Simulation summary

We ran DFT (PBEsol) on FePt₂Ga (space group I4/mmm, #139) and found that its unit-cell parameter a is 3.900 Å, its lattice parameter c is 7.326 Å, its density is 15.37 g cm⁻³, its mean NN distance is 2.675 Å, its d_min(Pt–first shell) is 2.675 Å and its distance from platinum to the furthest atom in its first coordination sphere is 2.758 Å.
When SrTi₂HfO₆ (space group P4/mmm, #123) (at 4 GPa) is calculated with DFT (r2SCAN), the unit-cell parameter a is 3.853 Å, the lattice parameter c is 7.605 Å, the density is 6.734 g cm⁻³, the mean NN distance is 2.050 Å, the d_min(Sr–first shell) is 2.725 Å and the distance from strontium to the furthest atom in its first coordination sphere is 2.885 Å.
We ran DFT (r2SCAN) on Zr₃Au₂In (space group P4/mmm, #123) and found that its unit-cell parameter a is 3.142 Å, its lattice parameter c is 12.37 Å, its density is 10.64 g cm⁻³, its mean NN distance is 3.000 Å, its d_min(Au–first shell) is 2.967 Å and its distance from gold to the furthest atom in its first coordination sphere is 3.142 Å.
We ran DFT (r2SCAN) on Lu5Se4S (space group I4/mmm) (-1% biaxial strain in the (001) plane) and found that its unit-cell parameter a is 3.855 Å, its lattice parameter c is 28.76 Å, its density is 9.499 g cm⁻³, its mean NN distance is 2.705 Å, its d_min(Lu–first shell) is 2.564 Å and its distance from lutetium to the furthest atom in its first coordination sphere is 3.126 Å.
We ran DFT (r2SCAN) on BaRu2Ge2 (space group Fddd) (at 6 GPa) and found that its unit-cell parameter a is 6.230 Å, its cell length b is 10.44 Å, its lattice parameter c is 12.59 Å, its density is 7.865 g cm⁻³, its mean NN distance is 2.564 Å and its d_min(Ba–first shell) is 3.358 Å.
We ran hybrid DFT (HSE06) on Pb₂MgCdSn₂Se₆ (space group C2, #5) (-1% (010) biaxial strain) and found that its unit-cell parameter a is 7.242 Å, its cell length b is 12.71 Å, its lattice parameter c is 7.244 Å, its density is 6.723 g cm⁻³, its mean NN distance is 2.837 Å and its d_min(Se–first shell) is 2.744 Å.
When Ag2HgSiSeTe3 (space group Cm) is calculated with DFT (PBEsol), the unit-cell parameter a is 8.758 Å, the cell length b is 8.760 Å, the lattice parameter c is 7.427 Å, the density is 6.473 g cm⁻³, the mean NN distance is 2.526 Å and the lattice angle β of the conventional cell is 125.3 °.
We ran DFT (r2SCAN) on K2N2Cl (space group C2/m) (+1.5% uniaxial strain along [100]) and found that its unit-cell parameter a is 7.599 Å, its cell length b is 4.202 Å, its lattice parameter c is 7.977 Å, its density is 1.999 g cm⁻³, its mean NN distance is 2.190 Å and its d_min(K–first shell) is 2.753 Å.
We ran r2SCAN+rVV10 on TaPdTe₄ (space group Cm, #8) (-0.5% (100) biaxial strain) and found that its unit-cell parameter a is 14.16 Å, its cell length b is 3.799 Å, its lattice parameter c is 6.455 Å, its density is 8.308 g cm⁻³, its mean NN distance is 2.706 Å and its d_min(Pd–first shell) is 2.715 Å.
When dimanganese boride (space group I4/mcm, #140) (-1.5% (001) biaxial strain) is calculated with DFT (r2SCAN), the unit-cell parameter a is 4.947 Å, the lattice parameter c is 4.127 Å, the density is 7.938 g cm⁻³, the mean NN distance is 2.105 Å, the d_min(Mn–first shell) is 2.125 Å and the distance from manganese to the furthest atom in its first coordination sphere is 2.628 Å. Experiment gives unstrained Mn2B (CuAl2 type, I4/mcm) a = 5.148, c = 4.208 Å (X-ray diffraction) and a density of 7.19 g/cm³ (X-ray density, X-ray diffraction).
We ran DFT (r2SCAN) on LaAu4Al3 (space group P4/mmm) and found that its unit-cell parameter a is 4.467 Å, its lattice parameter c is 8.043 Å, its density is 10.42 g cm⁻³ and its mean NN distance is 2.682 Å.
When Ge₂Si₉C₅ (space group R3m, #160) is calculated with DFT (r2SCAN), the unit-cell parameter a is 3.435 Å, the lattice parameter c is 68.58 Å, the density is 3.257 g cm⁻³ and the mean NN distance is 1.992 Å.
When Ti₃InN (space group Pm3̄m, #221) is calculated with DFT (r2SCAN), the unit-cell parameter a is 4.188 Å, the density is 6.160 g cm⁻³, the mean NN distance is 2.267 Å, the d_min(Ti–first shell) is 2.094 Å and the distance from titanium to the furthest atom in its first coordination sphere is 2.094 Å. As measured, Ti3InN (Pm-3m) has a = 4.19 Å (powder) and a density of 6.15 g/cm³ (cubic, X-ray density).
When CsLiZrF₆ (space group P312, #149) (-3% (0001) biaxial strain) is calculated with hybrid DFT (HSE06), the unit-cell parameter a is 5.340 Å, the lattice parameter c is 6.671 Å, the density is 3.478 g cm⁻³, the mean NN distance is 2.121 Å, the d_min(Li–first shell) is 2.025 Å and the distance from lithium to the furthest atom in its first coordination sphere is 2.025 Å.
When strontium nickel tungstate (space group I4/m, #87) is calculated with DFT (r2SCAN), the unit-cell parameter a is 5.556 Å, the lattice parameter c is 7.954 Å, the density is 6.950 g cm⁻³, the mean NN distance is 2.073 Å, the d_min(O–first shell) is 1.922 Å and the distance from oxygen to the furthest atom in its first coordination sphere is 2.051 Å. As measured, it has a = 5.56, c = 7.919 Å (powder, X-ray diffraction). As measured, Sr2NiWO6 (tetragonal double perovskite, I4/m) has a density of 6.97 g/cm³ (powder, nanostructure, 292 K, X-ray density, nanocrystalline, 49 nm crystallites, XRD Rietveld refinement).
We ran r2SCAN+D3(BJ) on ZrSnPtSe3Te3 (space group Cm) and found that its unit-cell parameter a is 37.60 Å, its cell length b is 3.886 Å, its lattice parameter c is 6.716 Å, its density is 7.048 g cm⁻³, its mean NN distance is 2.690 Å and its lattice angle β of the conventional cell is 100.2 °.